Calculated properties

With r2SCAN, we obtain for Nb3Pd [Pm-3n] (remark: doubtful) a resistivity at 300 K of 211 μΩ cm.

Calculations on TaNi2Cu [I4/mmm] with PBEsol yield a resistivity at 300 K of 46 μΩ cm.

With PBEsol, we obtain for BaLaHf2O5 [P4/mmm] a resistivity at 300 K of 82 μΩ cm.

Calculations on ZrTaAg [P4/nmm] with PBEsol yield a resistivity at 300 K of 27 μΩ cm.

With r2SCAN, we obtain for NiAs-type aluminum arsenide [P63/mmc] a resistivity at 300 K of 39 μΩ cm.

With r2SCAN, we obtain for LaIr2SiAs [I4mm] a resistivity at 300 K of 35 μΩ cm.

Calculations on Ca2PtNi3 [R-3m] with PBEsol yield a resistivity at 300 K of 22 μΩ cm.

With r2SCAN, we obtain for Zr2AuAl2 [P4/mbm] a resistivity at 300 K of 55 μΩ cm.

With PBEsol, we obtain for TaWTi [Amm2] (on the lattice of TaWMo) a resistivity at 300 K of 23 μΩ cm.

Calculations on Pt2Pd [I4/mmm] with PBEsol yield a resistivity at 300 K of 9 μΩ cm.

Calculations on Ti2ZrMoN4 [P-6m2] with PBEsol (remark: doubtful) yield a resistivity at 300 K of 103 μΩ cm.

Calculations on MgTaRh2 [I4/mmm] with r2SCAN yield a resistivity at 300 K of 21 μΩ cm.

With r2SCAN, we obtain for La2ZnSi [Pmc21] (remark: doubtful) a resistivity at 300 K of 185 μΩ cm.

Calculations on Ti2AlN [P63/mmc] with PBEsol yield a resistivity at 300 K of 18 μΩ cm. In the lab, Ti2AlN (P63/mmc) shows a resistivity of 25 μΩ cm (MAX phase, 300 K, residual resistivity ratio 8.5).

Calculations on Hf2WSi6 [C222] with PBEsol yield a resistivity at 300 K of 17 μΩ cm.

With r2SCAN, we obtain for PdNiCu4 [P4/mmm] a resistivity at 300 K of 3 μΩ cm.

With r2SCAN, we obtain for CaRhCu4 [F-43m] a resistivity at 300 K of 23 μΩ cm.

Calculations on La2Ni2Zn [Immm] with PBEsol yield a resistivity at 300 K of 66 μΩ cm.

With PBEsol, we obtain for WMoRuCo [Pmm2] a resistivity at 300 K of 28 μΩ cm.

With r2SCAN, we obtain for V4SnB2Se [P-6m2] a resistivity at 300 K of 33 μΩ cm.

With PBEsol, we obtain for Y2Ir3Cu [R-3m] a resistivity at 300 K of 38 μΩ cm.

With r2SCAN, we obtain for YHfB4 [P6/mmm] a resistivity at 300 K of 8 μΩ cm.

Calculations on half-Heusler MgNiSb [F-43m] with r2SCAN yield a resistivity at 300 K of 9 μΩ cm.

With PBEsol, we obtain for Zr2CS MAX phase [P63/mmc] (+3% biaxial strain in the (10-10) plane) a resistivity at 300 K of 17 μΩ cm. Experimentally, unstrained Zr2CS (211 MAX phase, hexagonal, P63/mmc) has a resistivity of 176 μΩ cm (ceramic, 99.2% dense, 293.15 K, four-probe).

Calculations on SrAgIn2 [R3m] with r2SCAN yield a resistivity at 300 K of 24 μΩ cm.

With PBEsol, we obtain for HfZr3Zn2 [P4mm] (fixed HfZr3Au2 cell) a resistivity at 300 K of 63 μΩ cm.

With r2SCAN, we obtain for V2MoIr [Fm-3m] a resistivity at 300 K of 48 μΩ cm.

With PBEsol, we obtain for TaMo2 [Cmmm] a resistivity at 300 K of 4 μΩ cm.

Calculations on Hf4CN3 [Cmmm] (fixed Ti4CN3 cell) with PBEsol yield a resistivity at 300 K of 6 μΩ cm.

With PBEsol, we obtain for WNbCN [Pmma] a resistivity at 300 K of 17 μΩ cm.

With PBEsol, we obtain for Ba3La [Pmm2] (fixed Ba3Sr cell) (remark: doubtful) a resistivity at 300 K of 140 μΩ cm.

Calculations on MgPd2Al [Fm-3m] with PBEsol yield a resistivity at 300 K of 5 μΩ cm.